[N12] LiCd2InSe4 [I-42m]: ΔE_f = -0.66 eV per atom
[r2SCAN] TlAg2InCl6 [R-3]: ρ_calc = 4.229 g/cm³, nearest-neighbor distance averaged over all atoms = 2.646 Å, a = 6.785 Å, lattice constant c = 22.09 Å, avg. distance from Ag to its 3 NNs = 2.723 Å
[HSE06] Be2Cd3STe4 [Imm2], at 4 GPa: theoretical bandgap = 1.96 eV
[PBEsol+DMFT] Nb2CN [I41/amd]: theoretical bandgap = 0.00 eV
[PET-OMAD-S (machine-learned potential)] In2GaSb2As [P3m1] (remark: metallic, and in good metals electrons carry most of the heat; the lattice part leaves out scattering by electrons, so may be too high): lowest optical phonon frequency at Γ (imaginary shown as negative) = 29.74 cm-1, average lattice thermal conductivity at room temperature = 7.568 W m-1 K-1, lattice thermal conductivity κ_⊥ (normal to c) at room temperature = 8.300 W m-1 K-1, lattice thermal conductivity in the c direction at room temperature = 6.104 W m-1 K-1, mean κ_lat of the monoisotopic crystal at room temperature = 7.601 W m-1 K-1
[LDA] CaS2 [I4/mcm]: elastic constant C13 = 31.62 GPa, elastic constant C33 = 114.8 GPa, elastic constant C44 = 39.84 GPa, ν_H = 0.242, longitudinal acoustic velocity (polycrystalline average) = 6.516 km/s, shear sound speed (polycrystalline) = 3.800 km/s
[HSE06+D3(BJ)] 1T-PtS2, at 6 GPa: atomic volume = 15.4 Å3/atom [lab value: PtS2 (P-3m1) at ambient pressure: volume = 18.26 Å³/atom (diffraction)]
[r2SCAN] Au3As [Pm-3m]: ΔE_f = 0.39 eV per atom
[r2SCAN] SnO2 [I-4]: theoretical bandgap = 2.88 eV [lab value: SnO2 (P42/mnm): optical gap = 3.63 eV (powder, diffuse reflectance)]
[r2SCAN] AlGa2N3 [Imm2]: bulk modulus B_0 = 204 GPa
[HSE06] KAgC2 [P4/mmm], -2.25% biaxial strain in the (110) plane, other dimensions held: theoretical bandgap = 3.28 eV
[PET-OMat-S (machine-learned potential)] IrPtNiSi3 [R3m]: lowest optical phonon frequency at Γ (imaginary shown as negative) = 73.99 cm-1
[PBEsol+SOC] NiSn [Pm-3m]: theoretical bandgap = 0.00 eV
[HSE06+BSE] paratellurite (TeO2), -3% biaxial strain in the (110) plane: refractive index n at 589 nm with electron-hole interaction = 2.589 [lab value: unstrained TeO2 (paratellurite, P41212): refractive index = 2.41 (single crystal)]
[PBEsol] FeMn3B2 [Fmm2], +1% biaxial strain in the (001) plane: average DOS within approximately ±0.2 eV of the Fermi level = 1.092 states/eV per atom, E(ε) − E(0) = 2.296 meV/atom, average in-plane stress (σ_xx + σ_yy)/2 (tensile > 0) = 3.875 GPa
[HSE06] Nb3As [Pm-3n]: average DOS within approximately ±0.2 eV of the Fermi level = 0.283 states/eV per atom
[PBEsol] MgHg2Zn2Te5 [Imm2]: average electron effective mass = 0.04 m_e
[HSE06] Hf5TiS6 [P-62m], +2% biaxial strain in the (0001) plane: atomic volume = 17.1 Å3/atom
[PET-OMAD-S (machine-learned potential)] Cu2SnTe3 [Imm2] (remark: without LO-TO splitting): ω_max(Γ) = 183 cm-1
[WC] ZrMg2Ga [I4/mmm], on the lattice of ZrIn2Ga: average DOS within approximately ±0.2 eV of the Fermi level = 1.059 states/eV per atom, mean Fermi speed = 3.120 10⁵ m/s
[MN15] Ga4Sn2TeS [I-4]: theoretical minimum direct energy gap = 1.742 eV
[PBEsol] HfTa2Nb2 [C2/m], on the lattice of TiTa2Nb2: theoretical bandgap = 0.00 eV
[r2SCAN] rock-salt MgSe [Fm-3m], +3.6% uniaxial strain along [001], other dimensions held: E(ε) − E(0) = 8.965 meV/atom, uniaxial stress (+ tensile, − compressive) = 3.624 GPa
[r2SCAN] V [Im-3m], +0.75% uniaxial strain along [111] (remark: doubtful): e-ph resistivity at room temperature (I ∥ ab) = 31.42 μΩ cm, 300 K lattice-scattering resistivity along c = 31.18 μΩ cm, electron-phonon coupling constant λ = 2.002, electronic mean free path ℓ at room temperature = 1.306 nm [lab value: unstrained V (bcc, Im-3m): resistivity = 20 μΩ cm (300 K), electron–phonon coupling constant = 0.6]
[LDA] Sr2CoCu [R3m]: net magnetization = 0.00 Bohr magnetons per atom
[HSE06] Pt5Ag [P4/mmm]: atomic volume = 15.5 Å3/atom
[MACE-MPA-0 (machine-learned potential)] ScBiS2 [C2/c]: modulus of rigidity (Hill average) = 15.60 GPa, modulus of elasticity (Hill average) = 42.90 GPa, ν_H = 0.375, longitudinal acoustic velocity (polycrystalline average) = 3.858 km/s, shear sound speed (polycrystalline) = 1.727 km/s, elastic-constant Debye temperature T_D = 197.7 K
[LDA+U] cubic CeO2, -4.5% biaxial strain in the (110) plane (remark: without LO-TO splitting): ω_max(Γ) = 540 cm-1 [lab value: unstrained CeO2 (fluorite, Fm-3m): highest zone-centre phonon = 465 cm⁻¹]
[SOGGA] LiZn2GaS4 [I-42m]: theoretical bandgap = 2.45 eV
[PBEsol] wurtzite InSb: atomic volume = 34.6 Å3/atom [lab value: InSb (F-43m): volume = 33.85 Å³/atom (diffraction)]
[SevenNet-l3i5 (machine-learned potential)] NbIr3 [Pm-3m], +2.25% biaxial strain in the (001) plane: E(ε) − E(0) = 15.95 meV/atom, average in-plane stress (σ_xx + σ_yy)/2 (tensile > 0) = 7.066 GPa
[r2SCAN] In2Ga2P3Sb [Cmm2]: orientationally averaged effective hole mass (harmonic average) = 0.122 m_e